Compound & Symmetry & Case & Functional & Cell volume per atom [Å³/atom] & lab value \\
\hline
PbSi2C3 & Imm2, No. 44 & +1.6% uniaxial strain parallel to [010] & PBEsol+D3(BJ) & 12.4 & - \\
MoHfO5 & Pmn21, No. 31 & - & PBE & 14.6 & - \\
YF3 & Pm-3m & - & PET-MAD-S 1.6 (machine-learned potential) & 20.5 & YF3 (Pnma): volume 11.96 Å³/atom (diffraction) \\
MgPb2SeTe2 & P-3m1, No. 164 & - & PBE & 30.7 & - \\
ZnCd3S2Se2 & Cm, No. 8 & - & PBEsol & 25.0 & - \\
HgCdSSe & P3m1, No. 156 & (0001) in-plane biaxial strain of +2% & LAK & 29.7 & - \\
WZ InAs & - & - & PET-MAD-S 1.6+D3(BJ) (machine-learned potential) & 28.0 & InAs (F-43m): volume 27.79 Å³/atom (diffraction) \\
Ti2HfPb3O9 & P4mm, No. 99 & - & LDA+U & 12.6 & - \\
HfZr3O8 & P-4m2 & - & PBE & 11.4 & - \\
Al2In4N5P & Cm, No. 8 & (001) in-plane biaxial strain of +2.4% & PET-OMAD-S (machine-learned potential) & 15.5 & - \\
MoSiC2 & P3m1, No. 156 & - & PBEsol & 11.4 & - \\
BiInAg & Imm2, No. 44 & -2% uniaxial strain parallel to [010] & WC & 24.3 & - \\
Al4Ga4P3As5 & Pm, No. 6 & -0.8% uniaxial strain parallel to [010] & GFN1-xTB (tight binding) & 22.2 & - \\
Co & Im-3m & - & AM05 & 10.5 & Co (Fm-3m): volume 11.13 Å³/atom (291 K, diffraction) \\
CoNi3CuAl5 & P4mm & - & SevenNet-0 (machine-learned potential) & 12.3 & - \\
YScN2 & P4/mmm, No. 123 & - & PET-OMat-S (machine-learned potential) & 13.2 & - \\
Ni2PdPtGe4 & Pm, No. 6 & (001) in-plane biaxial strain of +1% & PBEsol & 14.7 & - \\
ordered Mg0.4Zn0.6O & Cm, No. 8 & (001) in-plane biaxial strain of -1% & PBE & 12.2 & - \\
Sr2NCl & R-3m, No. 166 & (0001) in-plane biaxial strain of +1% & CHGNet 0.3.0+D3(BJ) (machine-learned potential) & 22.8 & unstrained Sr2NCl (R-3m): volume 22.81 Å³/atom (diffraction) \\
Ti2BiKO6 & P4/mmm, No. 123 & at a pressure of 5 GPa & PBEsol & 11.5 & - \\
HfWO5 & Cm & +0.5% biaxial strain in the (100) plane & PBEsol & 14.2 & - \\
KNaGeF6 & F-43m & -1.5% biaxial strain in the (001) plane & PBEsol & 14.8 & - \\
Ge6SSe2Te3 & C2/m, No. 12 & at a pressure of 3 GPa & PET-OMat-S (machine-learned potential) & 23.1 & - \\
Ru2CaSrO6 & P4/mmm, No. 123 & at a pressure of 8 GPa & MACE-MPA-0 (machine-learned potential) & 11.9 & - \\